Computed values

Within PET-OMat-S+D3(BJ) (machine-learned potential), Cu2BiSbS4 (space group P21/m, monoclinic) (ε_[010] = +2.4%, uniaxial) is found to have an energy relative to the unstrained cell of 2.405 meV/atom and a uniaxial stress, positive in tension of 1.534 GPa.
Within rev-vdW-DF2, Mo4SeTe7 (space group P3m1, trigonal) is found to have a hole mass (harmonic mean over directions) of 1.598 m_e.
LiVNbO4 (space group P4322, tetragonal) was studied in PBEsol (remark: not the ground state), where its density equals 4.664 g/cm³, its mean distance to the nearest neighbour equals 1.927 Å, its lattice constant a equals 5.976 Å, its lattice constant c equals 8.565 Å and its mean distance from the V site to its 6 nearest neighbours equals 2.045 Å.
Within optB88-vdW, CrSeTe (space group P3m1, trigonal) (under +0.75% shear between [0001] and [11-20]) is found to have a density of states within about 0.2 eV of the Fermi level of 0.531 states/eV per atom, a mean Fermi velocity of 4.354 10⁵ m/s, a spin polarisation near the Fermi level of 48.63 %, a largest spin moment on one atom of 2.895 μB, an energy relative to the unstrained cell of 0.045 meV/atom and a shear stress of 0.086 GPa.
K2As4S7 (space group C2/c) was studied in r2SCAN, where its formation energy equals -0.54 eV per atom.
Within PBE, β-Y2Si2O7 ((100)-plane biaxial strain: +1.6%) is found to have an electron effective mass of 0.52 electron masses.
Within MACE-MPA-0 (machine-learned potential), Ta4PtAl11 (space group C222) is found to have a lowest optical phonon at the zone centre (negative if imaginary) of 56.73 cm⁻¹.
monoclinic HfO2 (space group P21/c) was studied in PBEsol, where its energy relative to the Pbca structure equals -9.43 meV/atom.
Within PBEsol, SnGeTe2 (space group R-3m, rhombohedral) ((0001)-plane biaxial strain: +1.2%) is found to have a lowest optical phonon at the zone centre (negative if imaginary) of -50.51 cm⁻¹.
Within PET-OMat-S (machine-learned potential), Sc2InAlN4 (space group C2/m) (+0.8% uniaxial strain along [100]) is found to have an energy relative to the unstrained cell of 0.742 meV/atom and a uniaxial stress, positive in tension of 2.598 GPa.
Na2SnPbI6 (space group P4/mmm, tetragonal) was studied in PBEsol, where its lattice constant a equals 8.699 Å, its lattice constant c equals 6.180 Å, its density equals 4.024 g/cm³, its mean distance to the nearest neighbour equals 3.319 Å, its shortest distance from Sn to its first shell of neighbours equals 3.045 Å and its longest distance from Sn to its first shell of neighbours equals 3.090 Å.
D03 Fe3Si (at 10 GPa) was studied in PBEsol, where its volume equals 10.3 Å³ per atom. In experiments on Fe3Si (Fm-3m) at ambient pressure, the volume is 11.34 Å³/atom (diffraction).
Sc2Ni2SnSe (space group R3m, rhombohedral) was studied in PBEsol, where its density equals 6.413 g/cm³, its mean distance to the nearest neighbour equals 2.528 Å, its lattice constant a equals 4.209 Å, its lattice constant c equals 20.51 Å and its mean distance from the Se site to its 4 nearest neighbours equals 2.555 Å.
Within SevenNet-l3i5 (machine-learned potential), GaAl2N3 (space group P63mc) is found to have a volume of 11.0 Å³ per atom.
Within HSEsol, GeBi4Te7 (space group P-3m1) is found to have a theoretical smallest direct gap of 0.665 eV. Experimentally, it has a band gap of 0.17 eV (layered, alternating Bi2Te3 quintuple and GeBi2Te4 septuple layers, PbBi4Te7 type, single crystal, 23 K, ARPES).
CsInCl4 (space group P42/nmc) (at 8 GPa) was studied in PBE, where its electron effective mass equals 0.45 electron masses.